Simulation summary

crystal & space group & system & experiment & functional & remark & result \\
\hline
ilmenite zinc metastannate & - & - & band gap 3.7 eV (powder, optical absorption) & G0W0 with the Wannier-Mott model (from r2SCAN) & with the binding by the Wannier-Mott model & computed optical energy gap from BSE on top of G0W0 3.57 eV; energy of the lowest-lying direct excitonic state at the G₀W₀+BSE level 3.68 eV \\
LiBe$_2$AlS$_4$ & I-42m, No. 121 & - & - & r2SCAN meta-GGA & - & computed energy band gap 3.72 eV \\
Ti$_3$V$_2$O$_9$ & C2/c, No. 15 & - & - & r2SCAN+U & - & formation energy -3.01 eV per atom \\
Ag$_4$Sn & R-3m, No. 166 & - & - & r2SCAN+rVV10 & - & formation energy 0.10 eV per atom \\
molybdenum oxide tetrafluoride (MoOF$_4$) & I4, No. 79 & - & - & r2SCAN meta-GGA & - & bulk modulus B 12 GPa \\
Li$_2$PdC$_6$ & R-3m, No. 166 & - & - & HSE06 hybrid DFT & - & total (electronic + ionic) dielectric constant 6.4 \\
Sn2S3 & R-3m & - & - & r2SCAN meta-GGA & - & lowest plasma energy E$_p$ over electric-field directions 2.16 eV; median-to-maximum ratio of the plasma frequencies along the three principal axes 1; total solar absorptance of a smooth, flat surface 61 %; −Re(ε)/Im(ε) at a wavelength of 1550 nm 0.19; optical reflectance for 1550 nm light 59 %; polarization-dependent reflectance difference (1550 nm) 26 points \\
NaPbLaTe$_3$ & Imm2, No. 44 & temperature: 600, bands: hse06, carriers: holes, doping: 19 & - & phonons at Γ and the response to a field (r2SCAN+rVV10) & - & relative permittivity ε$_r$ (static, AMSET input) 28.5; effective energy of the polar optical phonons 16 meV \\